DFT results

Crystal  Symmetry  Case  Functional  Remark  Result  measured
AlBAs₂  -  (112̄0) slab, thickness ≈ 9 Å, indexed as {110} in the underlying cubic cell, Sb substituted for the outermost As  PBE  -  electron affinity χ 4.3 eV  -
NiHg2CdPb2  R-3m  (11-20) surface, 7.0 Å film  PBEsol  -  work function 4.0 eV  -
GaAlNP  P3m1  neutral Ga-on-N antisite defect (Ga_N), 36-atom simulation cell  PBEsol  -  computed occupied-unoccupied gap 0.000 eV  -
delta′-dititanium nitride  I4₁/amd  (001) surface, 6.6 Å slab  PBEsol  -  average distance from each atom to its closest neighbor 2.034 angstrom; film thickness (nucleus to nucleus) 4.631 angstrom; smallest interatomic separation 1.978 angstrom  -
FeC2N2S2  C2/m  sheet, 2 layers  PBEsol  -  work function 5.1 eV  -
Ga₃SbS₄  I4/mmm  neutral S-on-Ga antisite defect (S_Ga) (site 1 of 2), 32 atoms per supercell, pure elements as reference  PET-OMat-S (machine-learned potential)  -  energy of formation 1.3 eV  -
GaAlO₃  R3̄  (0001) surface, 8.9 Å slab  WC  doubtful: it includes the strain energy of another functional's geometry  E_surf 1.2 J m⁻²  -
rocksalt zirconium carbide  Fm3̄m  -  PBE  -  formation energy from the elements -0.9 eV/atom  formation enthalpy -181.7 kJ/mol (B1, 298 K)
Ge3Si3N8  Imm2  In substituting for Si (4-fold site), 1 in 6  PBE+D3(BJ)  doubtful  net spin magnetization integrated over the cell 0.007 μB; maximum spin magnetic moment on a single atom 0.001 μB  -
WMoSe₄  P6̄m2  substitutional Sb on the W site (Sb_W), +2.4% biaxial strain in the (0001) plane, 1/4 doping  rev-vdW-DF2  -  substitution energy 4.3 eV  -
zincblende gallium phosphide  -  -  LAK  -  computed VBM–CBM gap 2.3 eV  band gap 2.2 eV
In₂GaAlSb₄  P4̄m2  substitutional Si on the Ga site (Si_Ga), on 1 of 4 sublattice sites  PBEsol  -  computed occupied-unoccupied gap 0.000 eV  -
zincblende iron mononitride  F4̄3m  -  WC  -  average volume per atom 9 Å³/atom  volume 9.99 Å³/atom (diffraction)
Sc₄C₃N  Pm3̄m  neutral C vacancy (V_C), 32 atoms per supercell, pure elements as reference  PET-MAD-S 1.6 (machine-learned potential)  -  energy of formation -1.9 eV  -
ScCu₃In₂O₆  C2/m  (010) surface, 14.8 Å slab  PBEsol  -  E_surf 1.0 J m⁻²  -
Ta3CN2  Ama2  (010) surface, 4.5 Å film  PBE  -  work function 4.6 eV  -
SrBiS₂F  P4/nmm  nanosheet, 2-layer stack  rev-vdW-DF2  doubtful: the k-points may have missed a band edge, or a crossing of bands  electron affinity χ 4.7 eV  -
Nb₂CN  P3m1  (112̄0) surface, 6.5 Å slab  PBE  -  work function 3.8 eV  -
monoclinic cobalt diantimonide  P2₁/c  -  PBEsol  -  lattice parameter a 6.438 angstrom; unit-cell parameter b 6.322 angstrom; length of lattice vector c 6.478 angstrom; density ρ 8.564 g/cm³; average distance from each atom to its closest neighbor 2.501 angstrom; ∠(a, c) of the conventional cell 117.2 deg  a = 6.508, b = 6.388, c = 6.543 Å (powder, on the paper's own axes), density 8.34 g/cm³ (300 K)
tetragonal lead(II) oxide  -  -  rev-vdW-DF2  -  average volume per atom 20 Å³/atom  volume 19.84 Å³/atom (diffraction)
CuAu-ordered InGaSb2  P-4m2  -  PET-OMAD-S (machine-learned potential)  -  average volume per atom 32 Å³/atom  -
YAl₂N₃  P3̄m1  (101̄0) surface, 5.4 Å slab  r2SCAN  -  work function 4.4 eV  -
SnSiGeO₆  P1  -  BLYP+D3  -  average volume per atom 14 Å³/atom  -
GaAl3PAs3  R3m  (11-20) surface, 6.0 Å film  PBE  -  E_surf 0.7 J m⁻²  -
SnMoS₄  Cm  -  MACE-MPA-0 (machine-learned potential)  doubtful: it includes the strain energy of another functional's geometry  formation energy from the elements -0.3 eV/atom  -
Mg2Zn3Te5  R3m  (010) surface, 6.6 Å film  PBE+D3  -  ionization energy 5.4 eV  -
Sn2Si3CGe4  Imm2  (010) surface, 7.9 Å film  PBE  -  E_surf 0.8 J m⁻²  -
SrCa₃As₂H₂  Fmmm  -  PBEsol  -  enthalpy of mixing ΔH_mix from the P4/mmm end members Sr₂AsH and Ca₂AsH 15.01 meV/atom  -
hexagonal lanthana  P3̄m1  -  PBEsol  -  computed smallest direct gap 3.883 eV  La2O3 (C-form, Ia-3): optical gap 5.6 eV (film, onset of strong absorption, UV absorption edge)
MgZnO₂  P3m1  substitutional Ni on the Zn site (Ni_Zn), on 1 of 9 sublattice sites  PBEsol  -  lattice parameter a 3.273 angstrom; length of lattice vector c 5.097 angstrom; average distance from the impurity site to the 4 nearest atoms 1.965 angstrom; ΔV_atom/V_atom -0.272 %  -
ScTiH₄  R3̄m  substitutional Nb on the Ti site (Nb_Ti), on 1 of 4 sublattice sites  PBEsol  -  N(E) within ~0.4 eV of EF 0.333 states/eV per atom  -
arsenopyrite iron arsenic sulfide  -  (010) surface, 14.0 Å slab  r2SCAN  doubtful  ionization energy 4.8 eV  -